PBEsol predicts that the (100) surface of InAl4N5 (I-4) (10.6 Å film) has a conduction band minimum below the vacuum level of 5.14 eV.
HSEsol predicts that HgMgS2(010) surface (Pmc2_1) (slab thickness = 14.0 Å) has a conduction band minimum below the vacuum level of 4.51 eV.
r²SCAN gives MnSrF6(11-20) surface (R-3m) (slab thickness = 10.7 Å) a conduction band minimum below the vacuum level of 6.02 eV.
HISS gives Sn3CdSe4(10-10) surface (R-3m) (slab thickness = 6.0 Å) a conduction band minimum below the vacuum level of 4.74 eV.
r²SCAN predicts that the (11-20) surface of Tl3OAt (P63/mmc) (10.8 Å film) has a conduction band minimum below the vacuum level of 3.16 eV.
PBEsol+SOC gives GeS(11-20) surface (R3m) (slab thickness = 11.3 Å) a conduction band minimum below the vacuum level of 4.10 eV. As measured, GeS (Pnma) has an electron affinity of 4.11 eV (photoemission ionisation energy minus band gap).
r²SCAN predicts that AgYSSe(001) surface (P2_1) (slab thickness = 13.0 Å) has a conduction band minimum below the vacuum level of 4.31 eV.
PBEsol predicts that the (11-20) surface of CaAlSiH (P3m1) (8.2 Å film) has a conduction band minimum below the vacuum level of 3.79 eV.
HSE12s predicts that the (100) surface of CoAl2TeO8 (Cmmm) (9.2 Å film) (remark: doubtful) has a conduction band minimum below the vacuum level of 6.20 eV.
HSE06 predicts that the neutral copper vacancy in a sheet of CuSO4 (24-atom simulation cell) has a conduction band minimum below the vacuum level of 7.02 eV.
r²SCAN predicts that the (11-20) surface of CdInSbSe (R3m) (9.0 Å film) has a conduction band minimum below the vacuum level of 3.86 eV.
PBEsol gives the (100) surface of Cs2PbCl2At2 (I4/mmm) (14.1 Å film) a conduction band minimum below the vacuum level of 2.83 eV.
MS-PBEl gives NiCsI3(10-10) surface (P6_3/mmc) (slab thickness = 20.5 Å) (remark: not the ground state) a conduction band minimum below the vacuum level of 3.49 eV.
HISS gives Ti2Y2O5S2(101) surface (I4/mmm) (slab thickness = 3.7 Å) a conduction band minimum below the vacuum level of 3.75 eV.
r²SCAN gives HgCd2Mg2Te5(100) surface (Imm2) (slab thickness = 4.6 Å) a conduction band minimum below the vacuum level of 3.29 eV.
HISS predicts that Ga3P2As(010) surface (Cc) (slab thickness = 17.5 Å) has a conduction band minimum below the vacuum level of 3.95 eV.
HSE06 gives GaRbSbH(11-20) surface (P3m1) (slab thickness = 4.4 Å) a conduction band minimum below the vacuum level of 2.35 eV.
r²SCAN predicts that LuFrSe2(11-20) surface (R-3m) (slab thickness = 4.1 Å) has a conduction band minimum below the vacuum level of 2.08 eV.
LDA predicts that an atomically thin sheet of rhombohedral CrCl3 (R-3) (2L) has a conduction band minimum below the vacuum level of 5.17 eV.
LDA predicts that selenium incorporated on the sulfur sublattice in a sheet of YSI (substituted fraction x = 1/12) has a conduction band minimum below the vacuum level of 4.13 eV.
PBEsol gives the (101) surface of Au2ZnAt4 (I-42m) (5.7 Å film) a conduction band minimum below the vacuum level of 3.05 eV.
MGGAC gives RbCsO(11-20) surface (R3m) (slab thickness = 6.2 Å) a conduction band minimum below the vacuum level of 1.00 eV.
HSE06 gives GaBNP(11-20) surface (P3m1) (slab thickness = 9.5 Å) a conduction band minimum below the vacuum level of 3.43 eV.
HSE06 predicts that Ga3InAsSb3(11-20) surface (R3m) (slab thickness = 10.8 Å) has a conduction band minimum below the vacuum level of 3.90 eV.
LDA predicts that an atomically thin sheet of ZrS3 has a conduction band minimum below the vacuum level of 5.15 eV.
HISS+SOC predicts that Zn4HgSTe4(11-20) surface (R3m) (slab thickness = 4.3 Å) has a conduction band minimum below the vacuum level of 2.98 eV.
r2SCAN+D3(BJ)-ATM predicts that HgCd2Te3(100) surface (Pmn2_1) (slab thickness = 9.2 Å) has a conduction band minimum below the vacuum level of 3.91 eV.
r2SCAN+D3(BJ)+SOC predicts that In4P3Sb(11-20) surface (R3m) (slab thickness = 10.7 Å) has a conduction band minimum below the vacuum level of 3.99 eV.
HLE17 predicts that an atomically thin sheet of BiSeBr (P3m1) (1L) (remark: doubtful) has a conduction band minimum below the vacuum level of 5.54 eV.
r2SCAN+rVV10 predicts that RhZrAs(110) surface (F-43m) (slab thickness = 10.7 Å) has a conduction band minimum below the vacuum level of 3.84 eV.
rev-vdW-DF2 gives ScYN2(001) surface (I4_1/amd) (slab thickness = 7.0 Å) a conduction band minimum below the vacuum level of 3.19 eV.
r²SCAN gives the (100) surface of CdVO3 (Pnma) (21.4 Å film) a conduction band minimum below the vacuum level of 3.50 eV.